DFT results

DFT-r2SCAN gives In5AlSbAs5 in Pm a volume of 28.6 Å³/atom.
PET-OMat-S (machine-learned potential) gives GaInN2 in R-3m a volume of 11.4 Å³/atom.
MACE-MPA-0 (machine-learned potential) predicts that Ba6AgIn in P-6m2 (at 1 GPa) has a volume of 42.0 Å³/atom.
DFT-PBEsol gives AgNO3 (silver nitrate) in R3c (uniaxial strain ε = +1% along [0001]) a volume of 12.7 Å³/atom. In the lab, unstrained AgNO3 (Pbca) shows a volume of 12.97 Å³/atom (diffraction).
DFT-PBEsol predicts that cubic Laves phase Zn2Mg (input symmetry: R32, No. 155) has a volume of 15.9 Å³/atom. Measurements on Zn2Mg (P63/mmc) find a volume of 16.23 Å³/atom (diffraction).
CHGNet 0.3.0+D3(BJ) (machine-learned potential) gives MgZn5O6 in P3m1 (-1% biaxial strain in the (0001) plane) a volume of 12.0 Å³/atom.
LDA+U predicts that Ti2CaSrO6 in P4/mmm has a volume of 11.3 Å³/atom.
SevenNet-0+D3(BJ) (machine-learned potential) gives Hg4CdS5 in I-4m2 a volume of 25.9 Å³/atom.